Computed values

Q: What does isotropic Eliashberg theory in PBEsol give for A15 Mo$_{3}$Ga?
A: The T$_{c}$ (isotropic Migdal–Eliashberg) is 0.5 K.
Experiment gives it a superconducting temperature of 0.76 K (A15, highest reported, composition may deviate from 3:1).

Task: estimate the r²SCAN result for Sr$_{6}$N$_{3}$Br$_{2}$F in P$\bar{3}$m1, trigonal.
Answer: atomic volume 22.6 Å³/atom

Q: What does r²SCAN+rVV10 give for Li$_{2}$BaSiSe$_{4}$ in I$\bar{4}$2m, tetragonal?
A: The electron effective mass is 0.41 m_e.

Task: estimate the r²SCAN result for Th$_{2}$CuCH$_{2}$ in Immm, orthorhombic.
Answer: density ρ 9.54 g/cm^3, energy relative to the most stable decomposition products 143 meV per atom, energy of cohesion 5.06 eV per atom and density of states at the Fermi level 0.30 per eV per atom

Q: What does r²SCAN give for KICl$_{2}$ in R$\bar{3}$m, rhombohedral?
A: The density ρ is 2.36 g/cm^3, the energy relative to the most stable decomposition products is 27 meV per atom and the energy of cohesion is 2.41 eV per atom.

Task: estimate the PBEsol's harmonic phonons result for ThH2Br2 in P-3m1, no. 164.
Answer: signed band gap ZPR at fixed lattice parameters -244 meV and ΔE$_{g}$(300 K) at fixed lattice parameters -453 meV

Task: estimate the PBEsol, at 300 K with vibrations result for epsilon-Ag$_{3}$Sn.
Answer: PBEsol volume at 300 K including vibrational effects 18.51 Å³/atom
In experiments on Ag3Sn (Pmmn), the volume is 18.49 Å³/atom (diffraction).

Task: estimate the r²SCAN+D4 result for HfTeSe in P3m1, trigonal (temperature: 300).
Answer: κ$_{L}$ along the highest-κ direction at 300 K (r2SCAN, BTE) 9.00 W m⁻¹ K⁻¹, lattice thermal conductivity along the least conductive direction at 300 K (dispersion-corrected r2SCAN) 1.26 W m⁻¹ K⁻¹, lattice thermal conductivity anisotropy ratio κ$_{max}$/κ$_{min}$ at 300 K (BTE, r2SCAN) 7.12, isotopically pure average lattice thermal conductivity at 300 K (r2SCAN, BTE) 6.48 W m⁻¹ K⁻¹, average phonon linewidth-to-frequency ratio at 300 K from the Boltzmann transport equation with r2SCAN 1.9 % and phonon MFP at 50% of cumulative κ$_{L}$ at 300 K from the Boltzmann transport equation with r2SCAN 62.5 nm

Q: What does a calculation of effective masses (r²SCAN on HSE06's structure, without spin-orbit coupling) give for Pb2ScSbO6 in R3?
A: The effective hole mass m$_{h}$* along the direction of smallest mass is 1.06 m_e, the maximum eigenvalue of the hole effective-mass tensor is 1.12 m_e, the energy separation to the next band at the valence band maximum is 0.43 eV, the smallest splitting between the lowest and next conduction bands near the conduction band minimum is 0.88 eV and the minimum splitting between the top two valence bands near the VBM is 0.31 eV.

Q: What does PBEsol give for Ca$_{2}$AlGe$_{2}$ in P4/mbm, tetragonal?
A: The atomic volume is 21.8 Å³/atom.

Task: estimate the r²SCAN result for Li2MgSnS4 in I-4.
Answer: density ρ 2.66 g/cm^3, energy relative to the most stable decomposition products -10 meV per atom and energy of cohesion 3.71 eV per atom

Task: estimate the HSE06 result for Rb$_{2}$RhH$_{5}$ in P4/mmm, tetragonal.
Answer: computed electronic band gap 2.14 eV